DFT results

formula & space group & case & theory & remark & result & measured \\
\hline
Rb2AgCuTe2 & P-6m2 & - & SevenNet-0 (machine-learned potential) & - & elastic stiffness constant C44 7.33 GPa; Poisson's ratio (Hill) 0.288; polycrystalline P-wave velocity 2.760 km/s; polycrystalline shear wave velocity 1.506 km/s; ΘD (elastic) 154.5 K & - \\
GaB5N3P3 & No. 8 & - & r2SCAN & - & formation energy from the elements -0.24 eV/atom & - \\
NbW4Mo5 & No. 123 & - & r2SCAN & - & refractive index at 193 nm 1.026 & - \\
La6As2SbBi3 & No. 12 & - & PBEsol & - & cell volume per atom 32.6 Å³/atom & - \\
Ba4Hf3O10 & No. 139 & ε_[001] = -3%, uniaxial & HSE06 & - & calculated minimum direct band gap 5.139 eV; uniaxial tensile stress (negative in compression) -7.770 GPa & - \\
Nb2FeCoNi2GaAl & No. 25 & - & PBEsol & - & formation energy from the elements -0.36 eV/atom & - \\
Ni2AuCuSn4 & No. 164 & - & MACE-MPA-0 (machine-learned potential) & - & elastic stiffness constant C44 42.39 GPa; Poisson's ratio (Hill) 0.321; polycrystalline P-wave velocity 3.798 km/s; polycrystalline shear wave velocity 1.949 km/s; ΘD (elastic) 242.0 K & - \\
CaAlBr6 & No. 225 & - & HSE06 & - & DOS near EF (about ±0.2 eV) 0.881 states/eV per atom & - \\
GeCl2Br2 & No. 15 & 1.5 GPa & HSE06+D3 & - & a-axis length 11.59 Å; b-axis length 5.362 Å; c-axis lattice parameter 10.58 Å; density 3.426 g/cm³; mean NN distance 2.174 Å; min. Cl–1NN distance 2.117 Å & - \\
V6CrGe & No. 200 & under uniaxial strain of +2.4% in the [001] direction, other dimensions fixed & MACE-MPA-0 (machine-learned potential) & - & strain energy 5.627 meV atom⁻¹; uniaxial tensile stress (negative in compression) 5.689 GPa & - \\
Na2BrI & No. 74 & - & evGW0@r2SCAN & - & calculated minimum direct band gap 6.300 eV & - \\
Na2NiO2 & No. 71 & biaxially strained by -1.5% in the (100) plane & r2SCAN & - & average of the two in-plane principal stresses (tension taken as positive) -3.018 GPa & - \\
Bi3S3O2 & No. 139 & 4 GPa & GW (G₀W₀@HSE06) & - & calculated electronic band gap 0.80 eV & - \\
W3GaC2 & No. 194 & - & OFR2 & - & DOS near EF (about ±0.4 eV) 0.591 states/eV per atom & - \\
cementite-type Cr3C & - & - & LDA & doubtful: it includes the strain energy of another functional's geometry & formation energy from the elements -0.16 eV/atom & - \\
Zn2SnGeAs4 & No. 39 & - & r2SCAN & - & cell volume per atom 24.0 Å³/atom & - \\
MgZnO2 & No. 156 & - & rigid-ion Morse (force field) & - & cell volume per atom 11.8 Å³/atom & - \\
PbGeSeO6 & No. 149 & ε_[0001] = +0.75%, uniaxial & r2SCAN & - & strain energy 0.179 meV atom⁻¹; uniaxial tensile stress (negative in compression) 0.940 GPa & - \\
Mn2AlB2 MAB phase & Cmmm & -2% uniaxial strain along [001] & HSE06 & - & calculated electronic band gap 0.00 eV & unstrained Mn2AlB2 (Cmmm): band gap = 0 eV (metallic, no gap) \\
LiAs3O8 & C2/m & - & PBEsol & - & electron effective mass m* 0.52 m_e & - \\
Fe4SnC2Se & No. 187 & at the lattice parameters of V4SnC2Se & LAK & - & net magnetization 1.11 Bohr magnetons per atom & - \\
C14H10N4S4 & No. 12 & - & r2SCAN+D3(BJ) & - & a-axis length 27.41 Å; b-axis length 3.254 Å; c-axis lattice parameter 7.934 Å; density 1.729 g/cm³; mean NN distance 1.203 Å; ∠(a, c) of the conventional cell 100.2 ° & - \\
AuSn & No. 11 & - & PBEsol & - & a-axis length 4.357 Å; b-axis length 3.643 Å; c-axis lattice parameter 5.567 Å; density 12.21 g/cm³; mean NN distance 2.795 Å; ∠(a, c) of the conventional cell 103.6 ° & AuSn (NiAs type, P63/mmc): density = 11.6 g/cm³ \\
AuCuIn2 & No. 187 & - & r2SCAN & - & DOS near EF (about ±0.2 eV) 0.376 states/eV per atom & - \\
Mn3Ga2Si & Cmmm & - & OFR2 & - & net magnetization 1.22 Bohr magnetons per atom & - \\
Cu2BiSbS2Cl4 & No. 38 & - & r2SCAN & doubtful: it includes the strain energy of another functional's geometry & formation energy from the elements -0.69 eV/atom & - \\
MgCd5S2Te4 & No. 156 & - & PBEsol & - & elastic stiffness constant C33 74.69 GPa; elastic stiffness constant C44 11.60 GPa; Poisson's ratio (Hill) 0.361; polycrystalline P-wave velocity 3.473 km/s; polycrystalline shear wave velocity 1.620 km/s; ΘD (elastic) 173.5 K & - \\
Ta2SnS4Se2 & No. 156 & biaxially strained by +2.4% in the (0001) plane & r2SCAN+D3(BJ) & - & cell volume per atom 22.8 Å³/atom & - \\
Ta2O5 (tantalum(V) oxide) & No. 12 & ε_[001] = +0.8%, uniaxial & PET-OMat-S (machine-learned potential) & - & cell volume per atom 18.7 Å³/atom & unstrained Ta2O5 (Pmmm): volume = 12.73 Å³/atom (diffraction) \\
TiTa4Re5 & No. 123 & - & vdW-DF2 & doubtful: it includes the strain energy of another functional's geometry & formation energy from the elements -0.39 eV/atom & - \\
Cu3Co & No. 71 & - & PBEsol & - & formation energy from the elements 0.19 eV/atom & - \\
YGa12 & No. 225 & - & SCAN & - & calculated electronic band gap 0.00 eV & - \\